{"compound": "C7H4BrNO", "space_group": "P21", "system": "at 4 GPa", "method": "PET-MAD-S 1.6+D3(BJ) (machine-learned potential)", "cell volume per atom [Å³/atom]": 9.5, "measured": "C7H4BrNO (P21) at ambient pressure: volume = 11.71 Å³/atom (100 K, diffraction)"}
{"compound": "cubic calcium zirconate", "space_group": "Pm-3m", "method": "rigid-ion Morse (force field)", "cell volume per atom [Å³/atom]": 14.0, "measured": "volume = 12.99 Å³/atom (diffraction)"}